Task: estimate the r²SCAN result for monoclinic La4Ga2O9 [#14].
Answer: volume 16.3 Å³ per atom
Experiment gives it a volume of 16.34 Å³/atom (diffraction).

Q: What does r²SCAN+U give for a randomly substituted solid solution of LuNixMn1−xO3 (x = 0.75) [#62]?
A: The volume is 10.4 Å³ per atom.

Q: What does r²SCAN+rVV10 give for NpCl3F [C2/m]?
A: The volume is 23.3 Å³ per atom.

Task: estimate the r²SCAN+U result for monoclinic BaMo2O3(PO4)(P2O7) [#9].
Answer: volume 13.6 Å³ per atom

Q: What does r²SCAN give for spinel MnSc2Se4?
A: The volume is 24.6 Å³ per atom.

Q: What does r²SCAN give for orthorhombic UReC2 [#62]?
A: The volume is 12.3 Å³ per atom.

Q: What does r²SCAN give for BN [F-43m]?
A: The volume is 5.9 Å³ per atom.
Measurements on BN (F-43m) find a volume of 5.91 Å³/atom (diffraction).

Q: What does r²SCAN+rVV10 give for monoclinic PdIrTe4 [#10]?
A: The volume is 24.6 Å³ per atom.

Task: estimate the r²SCAN+rVV10 result for a randomly substituted solid solution of WxV1−xS2 (x = 0.85) [#160].
Answer: volume 17.8 Å³ per atom

Q: What does r²SCAN+rVV10 give for monoclinic MnTc2O8 [#12]?
A: The volume is 14.1 Å³ per atom.

Task: estimate the r²SCAN result for monoclinic Cu4NiGe2S7 [#5].
Answer: volume 18.0 Å³ per atom

Task: estimate the r²SCAN+rVV10 result for monoclinic ZnIn2TeS3 [#10].
Answer: volume 25.4 Å³ per atom